Computed values

[a calculation of masses (PBEsol's bands fitted to HSE06's, with spin-orbit coupling)] kesterite copper zinc silicon selenide, carriers: holes: assured p-type complexity factor at the HSE06 level = 0.8, smallest HSE06 direct gap between the top two valence bands near the band edge = 0.01 eV
[r2SCAN+rVV10] RbCl3 [R-3m]: formation energy per atom = -1.28 eV per atom
[r2SCAN meta-GGA] cubic sodium antimonate [No. 227]: phonon frequency with the largest IR intensity = 694 cm⁻¹, IR intensity of the strongest mode = 1428 km/mol per formula unit, total integrated infrared absorption intensity per unit volume = 47.30 km/mol per Å³, IR intensity ratio I_max/ΣI = 45 %, highest zone-centre vibrational wavenumber excluding the longitudinal-optical (LO) shift = 823 cm⁻¹
[HSE06 hybrid DFT] orthorhombic cesium niobate [No. 38]: calculated Eg (direct) = 5.65 eV
[r2SCAN meta-GGA] tetragonal CaMgAs [No. 129]: formation energy per atom = -0.82 eV per atom
[r2SCAN meta-GGA] rhombohedral K4PtH6 [No. 166]: formation energy per atom = -0.35 eV per atom
[r2SCAN meta-GGA] CsRhCd4As2 [P4/mmm]: magnetic moment = 0.00 μ_B/atom
[r2SCAN meta-GGA] tetragonal LaRhAs [No. 109]: V/N = 22.0 Å³/atom; vs measured: volume = 21.84 Å³/atom (diffraction)
[HSE06 hybrid DFT] MgZrRhTl [F-43m]: calculated energy band gap = 0.70 eV
[r2SCAN meta-GGA] hexagonal La2AgPaO6 [No. 194]: compression modulus = 134 GPa
[r2SCAN+rVV10] orthorhombic CsCuO [No. 63] (remark: without LO-TO splitting): highest-frequency Γ mode without LO–TO splitting = 633 cm⁻¹
[r2SCAN+rVV10] SrCu2GeSe4 [Ama2]: electron density-of-states effective mass = 0.97 m0, lightest principal electron mass = 0.42 m0, electron effective mass in the heaviest direction = 1.19 m0, CB to CB+1 separation ΔE at the CBM k-point = 0.76 eV, density of states effective mass of holes mdh = 1.81 m0, smallest principal effective mass of holes = 0.43 m0
[DFT (PBEsol)] hexagonal Sr3PdGa5 [No. 189]: formation energy per atom = -0.53 eV per atom
[r2SCAN meta-GGA] rhombohedral lead hydroxybromide [No. 160]: V/N = 20.3 Å³/atom
[rev-vdW-DF2] rhombohedral Ge2TeSe [No. 160]: magnetic moment = 0.00 μ_B/atom
[HSE06+D3] tetragonal Zn2SeIBr [No. 105]: calculated energy band gap = 3.02 eV
[HSE06 hybrid DFT] cubic MgZnSi [No. 216]: formation energy per atom = -0.04 eV per atom
[r2SCAN meta-GGA] MgZr2C [P63/mmc]: V/N = 19.1 Å³/atom
[r2SCAN meta-GGA] tetragonal CaZnTi2O6 [No. 105]: calculated energy band gap = 2.42 eV
[r2SCAN meta-GGA] trigonal LuScAl2O6 [No. 157], non-spin-polarized: formation energy per atom = -3.56 eV per atom
[a thermal average over PBEsol's bands (fitted to HSE06's, with spin-orbit coupling)] 4H-lead iodide [No. 186], carriers: holes: hole conductivity effective mass (HSE06 bands) = 0.660 m0
[r2SCAN+rVV10] trigonal HfSn2S6 [No. 164]: electron density-of-states effective mass = 1.82 m0, lightest principal electron mass = 0.40 m0, electron effective mass in the heaviest direction = 6.52 m0, CB to CB+1 separation ΔE at the CBM k-point = 0.26 eV, density of states effective mass of holes mdh = 4.26 m0, smallest principal effective mass of holes = 0.65 m0
[r2SCAN+rVV10] tetragonal indium(I) chloride [No. 129]: formation energy per atom = -0.98 eV per atom; vs measured: InCl (cubic, P213): formation enthalpy = -186 kJ/mol
[r2SCAN meta-GGA] cubic NaBa2TcH6 [No. 225]: formation energy per atom = -0.51 eV per atom